Q: What does GGA-PBE give for Bi4Cr3La3 [I-4, tetragonal]?
A: The volume is 28.4 Å³/atom.

Q: What does WC give for HfN6Nb5 [Cmmm, orthorhombic]?
A: The density of states within about 0.4 eV of the Fermi level is 0.441 states/eV per atom.

Task: estimate the GGA-PBE result for ordered In0.5Ga0.5N [P3m1, trigonal] (+1.5% biaxial strain in the (10-10) plane).
Answer: energy relative to the unstrained cell 5.040 meV/atom and mean in-plane stress, positive in tension 3.940 GPa

Q: What does r²SCAN give for antiperovskite Ca3OPb (+2% uniaxial strain along [110])?
A: The volume is 23.1 Å³/atom.
When unstrained Ca3OPb (Pm-3m) is measured, the volume is 22.77 Å³/atom (diffraction).

Q: What does GGA-PBE give for Li3VO4 [Pmn21] (-0.8% uniaxial strain along [010])?
A: The lowest optical phonon at the zone centre (negative if imaginary) is 143.8 cm⁻¹, the mean electronic relative permittivity is 3.185 and the long-wavelength refractive index (mean over directions) is 1.784.

Q: What does LDA give for TaWS2Se2 [P3m1] (remark: doubtful: it includes the strain energy of another functional's geometry)?
A: The formation energy is -0.91 eV/atom.

Task: estimate the GGA-PBE result for AlMo3Nb3Pt [Pmm2, orthorhombic] (-3% uniaxial strain along [100], other dimensions held).
Answer: density of states within about 0.2 eV of the Fermi level 1.093 states/eV per atom

Q: What does GGA-PBE give for Rb2ScAgBr6 [Fm-3m] (+3% biaxial strain in the (111) plane)?
A: The lattice constant a is 11.17 Å, the density is 3.839 g/cm³, the mean distance to the nearest neighbour is 2.929 Å, the shortest distance from Sc to its first shell of neighbours is 2.678 Å, the longest distance from Sc to its first shell of neighbours is 2.678 Å and the strain normal to the (111) plane is -3.085 %.